Computed values

According to GGA-PBEsol, Ni₃AgAl₄ (#65) has an average volume per atom of 13 Å³ per atom.
According to r2SCAN+D3(BJ), ordered AgBr₀.₂₅Cl₀.₇₅ (#215) has an average volume per atom of 27 Å³ per atom.
When ZnO (P63mc) is measured, the volume is 11.80 Å³/atom (diffraction). According to MACE-MPA-0 (machine-learned potential), zinc-blende ZnO has an average volume per atom of 12 Å³ per atom.
At the r²SCAN level, Ta₂BP (#166) shows an average volume per atom of 14 Å³ per atom.
At the GGA-PBEsol level, ordered Hf₀.₅Ti₀.₅Ge (#38) shows an average volume per atom of 17 Å³ per atom.
At the GGA-PBEsol level, Mg3ZnO4 (Pm-3m) shows an average volume per atom of 9 Å³ per atom.
At the GGA-PBEsol level, MgSnO3 (R32) shows an average volume per atom of 11 Å³ per atom.
At the MACE-MPA-0 (machine-learned potential) level, ordered In₀.₅Ga₀.₅Sb (#31) shows an average volume per atom of 33 Å³ per atom.
At the WC level, Ba₂SrHfTi₂O₉ (#156) shows an average volume per atom of 13 Å³ per atom.
At the GGA-PBEsol level, Ga₅AlP₃N₃ (#8) shows an average volume per atom of 15 Å³ per atom.
According to DFT-LDA, GeBi₂S₂Te₂ (#160) has an average volume per atom of 27 Å³ per atom.
According to GGA-PBE, CrMnTe₂ (#160) has an average volume per atom of 31 Å³ per atom.
At the GGA-PBE level, Ta₃HfMn₂Sb₂ (#6) shows an average volume per atom of 18 Å³ per atom.
At the GGA-PBEsol level, Al₂AsBi (#160) shows an average volume per atom of 27 Å³ per atom.
According to AM05, VGeH (#187) has an average volume per atom of 10 Å³ per atom.
Measurements on ZrO2 (Pca21) find a volume of 11.28 Å³/atom (diffraction). According to MACE-MPA-0 (machine-learned potential), ferroelectric orthorhombic zirconia has an average volume per atom of 12 Å³ per atom.
At the GGA-PBE level, HfTi₂N₃ (#164) shows an average volume per atom of 10 Å³ per atom.
According to revPBE, CrTaC₂ (#174) has an average volume per atom of 11 Å³ per atom.
According to MACE-MPA-0 (machine-learned potential), ScBi₂FeO₆ (#146) (remark: not the ground state) has an average volume per atom of 14 Å³ per atom.
Measurements on InF3 (R-3c) find a volume of 15.19 Å³/atom (diffraction). At the PET-MAD-S 1.6 (machine-learned potential) level, indium fluoride (InF₃) (#166) shows an average volume per atom of 18 Å³ per atom.
At the GGA-PBEsol level, ordered K₀.₅Li₀.₅TaO₃ (#5) shows an average volume per atom of 14 Å³ per atom.
According to r²SCAN, Pt₆SiGe₂ (#174) has an average volume per atom of 15 Å³ per atom.
At the Stillinger-Weber (force field) level, Cd2Zn2Te3Se (R3m) shows an average volume per atom of 29 Å³ per atom.
At the r²SCAN level, Ba₂SrSn₃O₉ (#164) shows an average volume per atom of 14 Å³ per atom.